Crystal & Space group & System & Method & Remark & Result & measured \\
\hline
Mn3VNb2 & P4/mmm, #123 & biaxially strained by +1% in the (110) plane & SOGGA & - & calculated band gap 0.0 eV & - \\
SnGaMn & I4mm, #107 & - & MACE-MPA-0 (machine-learned potential) & not the ground state; doubtful: it relaxed to a cell whose proportions differ from the given one's by over 8% & formation energy 0.1 eV per atom & - \\
ScCuO2 & Pna21, #33 & - & HSE & - & calculated band gap 2.7 eV & ScCuO2 (phase not stated): optical gap 3.3 eV \\
GaAlTe3 & Cc, #9 & biaxially strained by -2% in the (100) plane & GGA-PBEsol & - & calculated band gap 0.4 eV & - \\
Al2NiNb & Pmmn, #59 & - & HSEsol & - & calculated band gap 0.0 eV & - \\
Mg2SrH6 & P-31m, #162 & - & PET-MAD-S 1.6 (machine-learned potential) & without LO-TO splitting & highest zone-center phonon frequency 1353 cm⁻¹ & - \\
Hf2V3Mn & R-3m & - & GGA-PBEsol & - & bulk modulus 177 GPa & - \\
Li2PtO3 & C2/m & at 10 GPa & TASK & - & calculated smallest direct gap 2.758 eV & Li2PtO3 (C2/m) at ambient pressure: band gap 2.3 eV (UV-visible reflectance) \\